Simulation summary

* ZrRu2N3 [I4/mmm, tetragonal]: MACE-MPA-0 (machine-learned potential) lowest optical phonon frequency at Γ (imaginary shown as negative) -281.5 cm⁻¹
* Sr2ZrVO6 [P4/mmm, tetragonal], +1.5% biaxial strain in the (001) plane: WC D(EF) 0.257 states/eV per atom, degree of spin polarisation around EF 100 %, maximum local spin moment 0.942 μ_B
* Sc5Al3N8 [P-6m2]: r²SCAN+rVV10 electron effective mass m* 0.61 m0
* aluminum nitride, +3.6% uniaxial strain along [11-20]: PET-OMat-S+D3(BJ) (machine-learned potential) average volume per atom 10.6 Å³ per atom; vs measured: unstrained AlN (P63mc): volume = 10.43 Å³/atom (diffraction)
* PbTiO2S [P4mm, tetragonal], at 5 GPa: DFT (PBE) average volume per atom 16.2 Å³ per atom
* K2SnWO6 [P4/mmm, tetragonal]: PET-OMat-S (machine-learned potential) GH 92.01 GPa, aggregate Young's modulus Y (VRH) 225.2 GPa, elastic tensor component C11 338.7 GPa, elastic tensor component C12 71.35 GPa, elastic tensor component C13 58.71 GPa, elastic tensor component C33 203.8 GPa
* tetragonal zirconium dioxide: DFT (PBE) (remark: without LO-TO splitting) highest-frequency Γ mode without LO–TO splitting 626 cm⁻¹; vs measured: highest zone-centre phonon = 648 cm⁻¹ (tetragonal, powder, Raman spectroscopy)
* Ti2NbAl5 [Pmm2, orthorhombic]: PET-OMAD-S (machine-learned potential) (remark: without LO-TO splitting) highest-frequency Γ mode without LO–TO splitting 351 cm⁻¹
* Mn5CdSe [P4/mmm, tetragonal]: PET-OMat-S (machine-learned potential) GH 28.42 GPa, aggregate Young's modulus Y (VRH) 69.65 GPa, elastic tensor component C11 68.54 GPa, elastic tensor component C12 43.73 GPa, elastic tensor component C13 26.14 GPa, elastic tensor component C33 57.57 GPa
* LaScHf2O7 [C2/c, monoclinic], C2 order with 33% unlike pairs: revPBE (remark: doubtful: it includes the strain energy of another functional's geometry) enthalpy of formation -3.20 eV per atom
* InGa3S4 [P3m1, trigonal], +2% biaxial strain in the (0001) plane, other dimensions held: vdW-DF-cx reciprocal of the direction-averaged inverse hole effective mass 0.417 m0
* HfTiMo2 [P2/m, monoclinic], at 4.5 GPa: DFT (PBEsol) average volume per atom 16.2 Å³ per atom